orthorhombic Nd2NiO4 [Fmmm], at 10 GPa by DFT-PBEsol → density of electronic states g(E) within roughly 0.4 eV on either side of the Fermi level 1.442 states/eV per atom, highest spin moment of any atom 2.892 μ_B; vs measured: Nd2NiO4 (low-temperature tetragonal (LTT) Ruddlesden-Popper, P42/ncm) at ambient pressure: ordered moment 3.2 μB (powder, for Nd, 1.5 K, earlier experiment)
CoIrNi2Si8 [R-3m] by DFT-r2SCAN → density of electronic states g(E) within roughly 0.4 eV on either side of the Fermi level 0.182 states/eV per atom
orthorhombic NbWMo2S8 [Imm2], +1% biaxial strain in the (010) plane, other dimensions held by vdW-DF → density of electronic states g(E) within roughly 0.4 eV on either side of the Fermi level 0.239 states/eV per atom, strain energy 2.909 meV atom⁻¹, average of the two in-plane principal stresses (tension taken as positive) 2.252 GPa
WRe3O12 [Pmm2] by rev-vdW-DF2 (remark: doubtful) → density of electronic states g(E) within roughly 0.4 eV on either side of the Fermi level 0.349 states/eV per atom
trigonal Ga2NI [P3m1] by rVV10 → density of electronic states g(E) within roughly 0.4 eV on either side of the Fermi level 0.313 states/eV per atom
Hf3Ti2MoN6 [Pm], -0.8% biaxial strain in the (010) plane by optB88-vdW → density of electronic states g(E) within roughly 0.4 eV on either side of the Fermi level 0.386 states/eV per atom
hexagonal Ti5Ga4 [P6_3/mcm], +3% uniaxial strain along [0001] by DFT-r2SCAN → density of electronic states g(E) within roughly 0.4 eV on either side of the Fermi level 1.005 states/eV per atom, strain energy 7.600 meV atom⁻¹, σ_uniaxial (tensile > 0) 5.257 GPa
tetragonal Ta2Nb2CuAgAl10 [I4/mmm], +3% biaxial strain in the (001) plane by DFT-PBE (remark: doubtful: the average over energy may be far from the value at the Fermi level itself, and can even change the other way) → density of electronic states g(E) within roughly 0.4 eV on either side of the Fermi level 0.621 states/eV per atom